Computed values

Ti3AuC (Pm-3m), neutral point defect V_Ti, supercell of 40 atoms / hybrid DFT (HSE06) / density of states within about 0.4 eV of the Fermi level: 0.323 states/eV per atom
(11-20)-oriented ScAuIn surface (P63/mmc), film thickness 9.5 Å / hybrid DFT (HSE06) (remark: doubtful: it includes the strain energy of another functional's geometry) / surface energy: 1.15 J/m²
CrPt2Pd (P4/mmm), neutral point defect V_Cr, supercell of 32 atoms / hybrid DFT (HSE06) / density of states within about 0.4 eV of the Fermi level: 0.675 states/eV per atom / spin polarisation near the Fermi level: 36.98 % / net spin moment of the cell: 17.44 μB / largest spin moment on one atom: 3.524 μB
TaS2 (R-3m) / r2SCAN+D3(BJ) / lattice constant a: 3.360 Å / lattice constant c: 18.21 Å / density: 6.857 g/cm³ / mean distance to the nearest neighbour: 2.464 Å / mean distance from S to its 3 nearest neighbours: 2.464 Å [measured: TaS2 (hexagonal): density = 6.86 g/cm³ (298 K)]
reidite (ZrSiO4), point defect Sb_Si, 1 of 8 replaced / hybrid DFT (HSE06) / calculated widest gap near the Fermi level: 3.105 eV / calculated gap between filled and empty levels: 1.198 eV / net spin moment of the cell: 1 μB [measured: undoped ZrSiO4 (body-centred tetragonal, I41/amd): band gap = 6.5 eV (approximate experimental value)]
(10-10)-oriented ScZr8 surface (P6/mmm), film thickness 14.9 Å / DFT (LDA) / density of states within about 0.2 eV of the Fermi level: 1.226 states/eV per atom
HfTi3Al2 (P-3m1), point defect Nb_Hf, 1 of 6 replaced / N12 / density of states within about 0.4 eV of the Fermi level: 1.020 states/eV per atom
CaSnP2O8 (C2/m) / DFT (PBEsol) / volume: 12.7 Å³ per atom
Au2Zn2In (P4/mbm) / hybrid DFT (HSE06) / density of states within about 0.4 eV of the Fermi level: 0.255 states/eV per atom
Mo3FeS4 (P-1) / DFT (PBEsol) / volume: 16.0 Å³ per atom [measured: volume = 16.79 Å³/atom (diffraction)]
(100)-oriented MgCu2GeSe4 surface (I-42m), film thickness 14.3 Å / BEEF-vdW / electron affinity: 5.31 eV
InGa5Al2N8 (P3m1), neutral point defect Cu_i, supercell of 48 atoms / hybrid DFT (HSE06) / calculated gap between filled and empty levels: 0.000 eV
GeAs2, neutral point defect V_As (site 4 of 4) in a sheet, supercell of 48 atoms / WC / electron affinity: 4.86 eV
LiAg3Br4 (I-42m), point defect Pb_Li, 1 of 4 replaced / hybrid DFT (HSE06) / calculated widest gap near the Fermi level: 2.979 eV / calculated gap between filled and empty levels: 0.000 eV
YbNiSb half-Heusler, point defect Al_Ni, 1 of 8 replaced / DFT (r2SCAN) (remark: 4f moments left out) / density of states within about 0.4 eV of the Fermi level: 0.733 states/eV per atom / net spin moment of the cell: 0.001 μB / largest spin moment on one atom: 0.000 μB
LaRhPd2Al4 (R-3m), neutral Al-on-Rh antisite, 32-atom cell / WC / density of states within about 0.4 eV of the Fermi level: 0.472 states/eV per atom
TiRuZn (I4mm), neutral point defect V_Zn, relative to the pure elements, supercell of 27 atoms / DFT (PBEsol) / formation energy: 2.27 eV
RbK3Ag2Sb2 (Pm), neutral K vacancy (site 3 of 3), 32-atom cell / TPSSh (remark: doubtful) / net spin moment of the cell: 1 μB
AuBi2As (R3m) / PET-OMAD-S (machine-learned potential) / shear modulus (Hill average): 15.64 GPa / Young's modulus (Hill average): 43.48 GPa / elastic constant C11: 73.95 GPa / elastic constant C12: 51.26 GPa / elastic constant C13: 66.48 GPa / elastic constant C33: 108.9 GPa
V2Ru (I4/mmm), point defect Os_Ru, 1 of 9 replaced / DFT (r2SCAN) / lattice constant a: 2.962 Å / lattice constant c: 9.033 Å / mean distance from the doped site to its 8 nearest neighbours: 2.593 Å / change in volume per atom: 0.138 %
(110)-oriented Mn3Ni2 surface (P4/mmm), film thickness 7.8 Å / hybrid DFT (HSE06) (remark: doubtful: it includes the strain energy of another functional's geometry) / surface energy: 1.71 J/m²
(11-20)-oriented FrScSe2 surface (P63/mmc), film thickness 8.0 Å / hybrid DFT (HSE06) / ionization potential: 4.48 eV
(10-10)-oriented In3P2As surface (P63mc), film thickness 7.3 Å / mBEEF / calculated smallest direct gap: 1.337 eV
BaPdNiGa (R3m) / DFT (r2SCAN) / volume: 22.4 Å³ per atom
BaSr2Mn2Si4O14 (C2) / optPBE-vdW / net magnetic moment: 0.35 μB per atom
(001)-oriented CaGeO3 perovskite surface (Pnma), film thickness 7.9 Å / DFT (PBEsol) / surface energy: 1.21 J/m²
PtCuAl (F-43m) / hybrid DFT (HSE06) / density of states within about 0.2 eV of the Fermi level: 0.283 states/eV per atom / mean Fermi velocity: 10.78 10⁵ m/s
(110)-oriented Ti2NiAu surface (P4mm), film thickness 4.5 Å / BEEF-vdW (remark: doubtful: it includes the strain energy of another functional's geometry) / surface energy: 1.61 J/m²
ZrTa2AlC2 (P63/mmc), neutral C vacancy, 48-atom cell / DFT (r2SCAN) (remark: doubtful: the average over energy may be far from the value at the Fermi level itself, and can even change the other way) / density of states within about 0.4 eV of the Fermi level: 0.275 states/eV per atom
(110)-oriented FrCuAs surface (C2/m), film thickness 11.9 Å / PET-MAD-S 1.6 (machine-learned potential) / surface energy: 0.64 J/m²
Ca2VN3 (Cmc21), point defect As_N (4-fold site), 1 of 18 replaced / M05-2X / calculated widest gap near the Fermi level: 5.480 eV / calculated gap between filled and empty levels: 5.480 eV
Ni5Ge3 (P63/mcm), point defect Sb_Ge, 1 of 12 replaced / DFT (PBEsol) / substitution energy: 1.08 eV